First-principles data

crystal & symmetry & system & functional & mean atomic volume [Å3/atom] & measured \\
\hline
nitrosyl fluoroborate & Pnma & - & r2SCAN+rVV10 & 11.3 & - \\
Tm11S14 & C2/m & - & r²SCAN & 21.7 & - \\
TaOBr2 & C2/m & - & r2SCAN+D4 & 23.1 & - \\
Nb$_3$Be$_2$Ge$_2$ & Immm & - & GGA-PBEsol & 13.9 & - \\
LiCaN & P2$_1$3 & NSP calculation & r²SCAN & 13.8 & - \\
Ni$_2$SbTe$_2$ & P6$_3$/mmc & - & r2SCAN+rVV10 & 20.8 & volume 20.63 Å³/atom (diffraction) \\
spinel zinc cobaltite & - & - & r²SCAN & 9.3 & - \\
NbMoO$_4$ & I4$_1$md & - & r2SCAN+U & 12.0 & - \\
La9Al5S21 & R3 & - & r²SCAN & 23.5 & - \\
4H polytype of indium monoantimonide & - & - & r2SCAN+rVV10 & 34.6 & InSb (F-43m): volume 33.98 Å³/atom (diffraction) \\
Ge$_2$SiAs & R$\bar{3}$m & - & r2SCAN+D4 & 22.4 & - \\
Y9HgTaWMo4O32 & P2 & - & GGA-PBEsol & 12.4 & - \\
Ca$_2$BC$_3$O$_5$N$_3$ & R3 & - & HSE & 11.1 & - \\
beryllium diboride & R$\bar{3}$m & - & r²SCAN & 6.7 & - \\
LiBaMgGaGeN$_4$ & P2/m & - & r²SCAN & 13.0 & - \\
InSb$_2$Se$_4$I & C2/m & - & r²SCAN & 29.2 & - \\
GdAlNb$_2$O$_6$ & Ima2 & - & r²SCAN & 11.8 & - \\
Be$_2$Ga$_4$Sn$_2$SiO$_{14}$ & P3$_1$ & - & HSE & 9.6 & - \\
LiFe$_2$CrV$_2$O$_8$ & P4$_3$2$_1$2 & - & r2SCAN+U & 10.3 & - \\
Sc$_3$Zr$_5$N & P3m1 & - & r²SCAN & 21.5 & - \\
Y$_3$CH & C2/m & - & r²SCAN & 20.0 & - \\
TiSi$_{39}$C$_{40}$ & Cm & - & HSE & 10.3 & - \\
MnPdO$_4$ & P2/c & - & r2SCAN+U & 9.8 & - \\
Sr$_3$Lu$_4$O$_9$ & P2/m & - & r2SCAN0 & 18.1 & - \\